Experimentally, SrCuO2 (P4/mmm) has a = 3.925 Å (synthesised at high pressure and temperature). Experimentally, unstrained SrCuO2 (Cmcm) has a density of 5.32 g/cm³ (single crystal, X-ray density). r2SCAN meta-GGA predicts that tetragonal SrCuO$_2$ (uniaxial [001] strain of +1.5%) has an a-axis lattice constant of 3.899 Å, a lattice parameter c of 3.500 Å, a density of 5.715 g/cm³, a ⟨d$_{NN}$⟩ of 2.117 Å, a shortest O–X distance (X in the first shell) of 1.950 Å and a maximum distance from O to its first-shell neighbors of 1.950 Å.
r2SCAN meta-GGA gives Sr2PbSnO in P4/mmm an a-axis lattice constant of 5.083 Å, a lattice parameter c of 5.134 Å, a density of 6.474 g/cm³ and a ⟨d$_{NN}$⟩ of 2.757 Å.
In the lab, LaCoSi (P4/nmm) shows a = 4.083, c = 7.194 Å. DFT (PBEsol) gives LaCoSi in P4/nmm an a-axis lattice constant of 4.000 Å, a lattice parameter c of 7.161 Å, a density of 6.548 g/cm³ and a ⟨d$_{NN}$⟩ of 2.540 Å.
DFT (PBEsol) predicts that Pt$_5$Ni in P4/mmm (AFM, alternating (001) planes) has an a-axis lattice constant of 2.743 Å, a lattice parameter c of 11.38 Å, a density of 20.05 g/cm³ and a ⟨d$_{NN}$⟩ of 2.662 Å.
r2SCAN meta-GGA predicts that Zr3Au2In in P4/mmm (+1% uniaxial strain along [001]) has an a-axis lattice constant of 3.127 Å, a lattice parameter c of 12.50 Å, a density of 10.63 g/cm³, a ⟨d$_{NN}$⟩ of 3.002 Å, a shortest Au–X distance (X in the first shell) of 2.973 Å and a maximum distance from Au to its first-shell neighbors of 3.127 Å.
r2SCAN meta-GGA gives CaAuAs in P$\bar{6}$m2 (uniaxial [1$\bar{1}$00] strain of -1.2%) an a-axis lattice constant of 4.330 Å, a lattice parameter c of 4.154 Å, a density of 7.606 g/cm³, a ⟨d$_{NN}$⟩ of 2.750 Å, a shortest Au–X distance (X in the first shell) of 2.511 Å and a maximum distance from Au to its first-shell neighbors of 2.514 Å.
In the lab, NbS2 (R3m) shows a = 3.33, c = 17.91 Å (rhombohedral) and a density of 4.4 g/cm³ (rhombohedral, 298 K). r2SCAN+D3(BJ) gives 3R-niobium disulfide in R3m an a-axis lattice constant of 3.329 Å, a lattice parameter c of 18.14 Å, a density of 4.492 g/cm³, a ⟨d$_{NN}$⟩ of 2.470 Å, a shortest S–X distance (X in the first shell) of 2.468 Å and a maximum distance from S to its first-shell neighbors of 2.473 Å.
r2SCAN meta-GGA gives Ga2CrTeO8 in Cmmm an a-axis lattice constant of 6.284 Å, a b-axis length of 6.525 Å, a lattice parameter c of 5.989 Å, a density of 6.047 g/cm³, a ⟨d$_{NN}$⟩ of 1.910 Å and a shortest Ga–X distance (X in the first shell) of 1.945 Å.
In experiments on Cs2NaTiCl6 (Fm-3m) at ambient pressure, a = 10.394 Å (X-ray powder diffraction). r2SCAN meta-GGA predicts that Cs2NaTiCl6 in Fm-3m (at 6 GPa) has an a-axis lattice constant of 9.859 Å, a density of 3.808 g/cm³, a ⟨d$_{NN}$⟩ of 2.613 Å, a shortest Ti–X distance (X in the first shell) of 2.372 Å, a maximum distance from Ti to its first-shell neighbors of 2.372 Å and a ΔV/V of -14.88 %.
r2SCAN+rVV10 predicts that PbC2O4 in C2/c (-0.8% biaxial strain in the (010) plane) has an a-axis lattice constant of 10.38 Å, a b-axis length of 5.364 Å, a lattice parameter c of 7.643 Å, a density of 5.476 g/cm³, a ⟨d$_{NN}$⟩ of 1.429 Å and a shortest O–X distance (X in the first shell) of 1.256 Å.
r2SCAN meta-GGA predicts that Zn$_2$GaMg in Pmma (uniaxial [001] strain of -1%) has an a-axis lattice constant of 4.051 Å, a b-axis length of 4.034 Å, a lattice parameter c of 7.991 Å, a density of 5.718 g/cm³, a ⟨d$_{NN}$⟩ of 2.726 Å and a shortest Mg–X distance (X in the first shell) of 2.822 Å.
In experiments on CrCl3 (R-3), a = 6 Å (FeCl3 type). In experiments on CrCl3 (phase not stated), the density is 2.8 g/cm³. r2SCAN+rVV10 predicts that rhombohedral CrCl3 in R-3 has an a-axis lattice constant of 5.952 Å, a lattice parameter c of 17.16 Å, a density of 2.996 g/cm³ and a ⟨d$_{NN}$⟩ of 2.343 Å.
r2SCAN meta-GGA predicts that YWAs$_3$ in P2$_1$/m has an a-axis lattice constant of 7.365 Å, a b-axis length of 4.277 Å, a lattice parameter c of 10.06 Å, a density of 5.482 g/cm³, a ⟨d$_{NN}$⟩ of 2.497 Å and a lattice angle β of the conventional cell of 108.0 degrees.
r2SCAN+D3(BJ) gives ZrPtSe$_3$Te in Cm (under 1.5 GPa) an a-axis lattice constant of 13.88 Å, a b-axis length of 3.724 Å, a lattice parameter c of 6.242 Å, a density of 7.446 g/cm³, a ⟨d$_{NN}$⟩ of 2.575 Å and a shortest Se–X distance (X in the first shell) of 2.527 Å.
r2SCAN meta-GGA predicts that Au4B in R-3m has an a-axis lattice constant of 6.069 Å, a lattice parameter c of 15.34 Å, a density of 16.26 g/cm³ and a ⟨d$_{NN}$⟩ of 2.350 Å.
r2SCAN meta-GGA predicts that WAg$_2$Ni$_2$ in C2/m (-1% (001) biaxial strain) has an a-axis lattice constant of 8.629 Å, a b-axis length of 3.286 Å, a lattice parameter c of 6.610 Å, a density of 12.10 g/cm³, a ⟨d$_{NN}$⟩ of 2.508 Å and a shortest W–X distance (X in the first shell) of 2.464 Å.
HSE06 hybrid DFT predicts that Li4Sr4As3P in Pm (at 1 GPa) has an a-axis lattice constant of 7.530 Å, a b-axis length of 4.452 Å, a lattice parameter c of 7.947 Å, a density of 3.951 g/cm³, a ⟨d$_{NN}$⟩ of 2.788 Å and a shortest As–X distance (X in the first shell) of 2.637 Å.
Measurements on VFeCoGa (F-43m) find a = 5.806 Å (polycrystal, 295 K, powder XRD). r2SCAN meta-GGA predicts that VFeCoGa in F$\bar{4}$3m (remark: doubtful) has an a-axis lattice constant of 5.705 Å, a density of 8.422 g/cm³ and a ⟨d$_{NN}$⟩ of 2.470 Å.
r2SCAN+D3(BJ) predicts that HfPt$_3$S$_4$Se$_4$ in P3m1 (under 1 GPa) has an a-axis lattice constant of 3.642 Å, a lattice parameter c of 21.27 Å, a density of 8.209 g/cm³, a ⟨d$_{NN}$⟩ of 2.482 Å and a ⟨d⟩ from the Hf site to its 6 NNs of 2.538 Å.
r2SCAN+D3(BJ) predicts that ZrTaSn$_2$Se$_8$ in P2/m has an a-axis lattice constant of 9.093 Å, a b-axis length of 3.721 Å, a lattice parameter c of 9.143 Å, a density of 6.149 g/cm³, a ⟨d$_{NN}$⟩ of 2.646 Å and a lattice angle β of the conventional cell of 94.91 degrees.
r2SCAN+rVV10 predicts that Ga2B2N3As in P3m1 has an a-axis lattice constant of 2.626 Å, a lattice parameter c of 16.99 Å, a density of 4.551 g/cm³, a ⟨d$_{NN}$⟩ of 1.873 Å, a shortest As–X distance (X in the first shell) of 1.924 Å and a maximum distance from As to its first-shell neighbors of 1.924 Å.
r2SCAN meta-GGA gives Sc$_4$In$_2$GaN$_7$ in I4mm an a-axis lattice constant of 3.208 Å, a lattice parameter c of 31.56 Å, a density of 5.903 g/cm³ and a ⟨d$_{NN}$⟩ of 2.191 Å.
Experiment gives NbSi2 (P6222) a = 4.796 Å (hexagonal, X-ray diffraction) and a density of 5.54 g/cm³ (C40). r2SCAN meta-GGA gives C40 NbSi2 in P6222 an a-axis lattice constant of 4.794 Å, a lattice parameter c of 6.575 Å, a density of 5.676 g/cm³, a ⟨d$_{NN}$⟩ of 2.574 Å, a shortest Nb–X distance (X in the first shell) of 2.611 Å and a maximum distance from Nb to its first-shell neighbors of 2.836 Å.
r2SCAN meta-GGA gives Zr3Ti3Sn2Si in P-62m an a-axis lattice constant of 7.288 Å, a lattice parameter c of 3.877 Å, a density of 6.359 g/cm³ and a ⟨d$_{NN}$⟩ of 2.721 Å.
r2SCAN meta-GGA predicts that Ta$_2$V$_4$FeIr in Pm (uniaxial [010] strain of +1%) has an a-axis lattice constant of 4.837 Å, a b-axis length of 4.853 Å, a lattice parameter c of 4.863 Å, a density of 11.84 g/cm³, a ⟨d$_{NN}$⟩ of 2.464 Å and a shortest Ir–X distance (X in the first shell) of 2.678 Å.
r2SCAN meta-GGA predicts that InSbTe2 in P4/mmm has an a-axis lattice constant of 4.441 Å, a lattice parameter c of 6.265 Å, a density of 6.608 g/cm³ and a ⟨d$_{NN}$⟩ of 3.132 Å.
r2SCAN meta-GGA predicts that Mn$_2$Ni$_2$PdCu in I4/mmm (I4/mmm ordered phase, 67% dissimilar pairs) has an a-axis lattice constant of 4.212 Å, a lattice parameter c of 17.29 Å, a density of 8.601 g/cm³ and a ⟨d$_{NN}$⟩ of 2.542 Å.
Experimentally, HfSe3 (P21/m) has a = 5.379 Å (295 K, powder X-ray diffraction, on the paper's own axes). r2SCAN+D3(BJ) predicts that HfSe$_3$ (hafnium triselenide) in P2$_1$/m (-2% (001) biaxial strain) has an a-axis lattice constant of 5.284 Å, a b-axis length of 3.642 Å, a lattice parameter c of 9.525 Å, a density of 7.591 g/cm³, a ⟨d$_{NN}$⟩ of 2.526 Å and a shortest Hf–X distance (X in the first shell) of 2.693 Å.
r2SCAN meta-GGA gives CoCu$_6$Al$_7$ in P2/m (+0.75% (001) biaxial strain) an a-axis lattice constant of 6.616 Å, a b-axis length of 2.918 Å, a lattice parameter c of 9.290 Å, a density of 5.881 g/cm³, a ⟨d$_{NN}$⟩ of 2.514 Å and a shortest Cu–X distance (X in the first shell) of 2.526 Å.
DFT (PBEsol) predicts that Ti$_5$Co$_4$Cu in P4/mmm has an a-axis lattice constant of 2.928 Å, a lattice parameter c of 15.04 Å, a density of 6.937 g/cm³ and a ⟨d$_{NN}$⟩ of 2.546 Å.
rev-vdW-DF2 predicts that ScICl in C2/m has an a-axis lattice constant of 14.12 Å, a b-axis length of 3.805 Å, a lattice parameter c of 6.394 Å, a density of 4.209 g/cm³ and a ⟨d$_{NN}$⟩ of 2.699 Å.
r2SCAN meta-GGA gives Y$_2$In$_4$O$_9$ in Cm (+2% (001) biaxial strain) an a-axis lattice constant of 14.16 Å, a b-axis length of 3.434 Å, a lattice parameter c of 8.303 Å, a density of 6.579 g/cm³, a ⟨d$_{NN}$⟩ of 2.168 Å and a shortest Y–X distance (X in the first shell) of 2.196 Å.